Simulation summary

Ta2Nb5, (0001) film, about 13 Å thick ({111} on the underlying cubic axes), with Mo for the outermost Ta by hybrid DFT (HSE06) -> calculated band gap 0.00 eV
Al₂CuPtRu₂ (P4/mmm, #123) by PBEsol+DMFT -> calculated band gap 0.00 eV
GaNi₅Ir₂(110) surface (Fmmm, #69), film 6.3 angstroms in thickness by DFT (r2SCAN) -> calculated band gap 0.00 eV
CuTlS (P4/nmm, #129) by MVS -> calculated band gap 0.39 eV
ZrSi₂O₆ (C2/c, #15) by N12-SX -> calculated band gap 7.10 eV
U2Co2Al (P4/mbm), (100) surface, 7.0 Å film by GAM (remark: doubtful) -> calculated band gap 0.00 eV
InSb₃Se₆ (P2₁/m, #11) by hybrid DFT (HSE06) -> calculated band gap 0.84 eV
Tl₂BeGeTe₄(001) surface (I-42m, #121), film 6.5 angstroms in thickness by HSEsol -> calculated band gap 0.72 eV
GaInPSb(100) surface (Pmm2, #25), film 10.5 angstroms in thickness by hybrid DFT (HSE06) -> calculated band gap 0.98 eV
WV₈(101) surface (I4/mmm, #139), film 11.3 angstroms in thickness by SG4 -> calculated band gap 0.00 eV
AuRhNb(100) surface (I4mm, #107), film 8.4 angstroms in thickness by hybrid DFT (HSE06) -> calculated band gap 0.00 eV
Pb3SnSe2Te2 (Cm), (010) surface, 6.6 Å film by HISS -> calculated band gap 0.93 eV
Mg₆Se₄TeS (Cm, #8) by HSE12 -> calculated band gap 3.05 eV
Sn₄CdSe₅, thin (001)-oriented layer, slab thickness ca. 15 Å, Miller indices {100} in the underlying cubic lattice, Te substitution at the outermost Se positions by hybrid DFT (HSE06) -> calculated band gap 0.00 eV
Sn₂Cu₃Pd₄(001) surface (C2/m, #12), film 15.9 angstroms in thickness by hybrid DFT (HSE06) -> calculated band gap 0.00 eV
CdSn4Te5 (I4), (110) surface, 20.9 Å film by HSE12s -> calculated band gap 0.20 eV
Al₆Co₅Fe(010) surface (Cmmm, #65), film 12.0 angstroms in thickness by DFT (LDA) -> calculated band gap 0.00 eV
Ru₂MoHf₃, thin (110)-oriented layer, about 11 Å thick, with cobalt in place of the outermost ruthenium by hybrid DFT (HSE06) -> calculated band gap 0.00 eV
Zr₂Hf₃C₅(110) surface (I4/mmm, #139), film 9.3 angstroms in thickness by HISS -> calculated band gap 0.00 eV
Sn₂Cu₂Pd(11-20) surface (P-6m2, #187), film 4.4 angstroms in thickness by DFT (PBEsol) -> calculated band gap 0.00 eV
Sc2Pd2Sn (P4/mbm) by MS0 -> calculated band gap 0.00 eV
Sr₂Te₃Se₃ (Cm, #8) by AM05 -> calculated band gap 0.95 eV
MoHfO₄(110) surface (I4₁/amd, #141), film 3.5 angstroms in thickness by DFT (PBEsol) (remark: doubtful: the gap is so narrow that the bands may be crossed or inverted) -> calculated band gap 0.08 eV
Fe₄TaHf₃(110) surface (P4/mmm, #123), film 4.3 angstroms in thickness by PBEsol+DMFT -> calculated band gap 0.00 eV
rock salt ScN (Fm-3m, #225) by hybrid DFT (HSE06) -> calculated band gap 0.93 eV [experiment: band gap = 1.2 eV (rock salt, ARPES)]
TlFr₄Br₅(100) surface (I4, #79), film 11.3 angstroms in thickness by DFT (PBEsol) -> calculated band gap 3.83 eV
CuAgGeSe₃ (Cc, #9) by HISS -> calculated band gap 0.81 eV
MoAl (Fd-3m), (110) surface, 6.5 Å film by HSEsol -> calculated band gap 0.00 eV
YNiGe3 (Cmmm), (100) surface, 4.0 Å film by HISS -> calculated band gap 0.00 eV [experiment: bulk YNiGe3 (Cmmm): band gap = 0 eV (a metal, no gap)]
Al₅Zn₂Sr (Immm, #71) by vdW-DF3-opt2 -> calculated band gap 0.00 eV
AlGaZn₂La, thin (100)-oriented layer, ~10 Å slab cut parallel to {100} of the tetragonal parent structure, with Pb occupying the outermost Al sites by hybrid DFT (HSE06) -> calculated band gap 0.00 eV
WNb₃Se₈ (Cm, #8) by vdW-DF2 -> calculated band gap 0.00 eV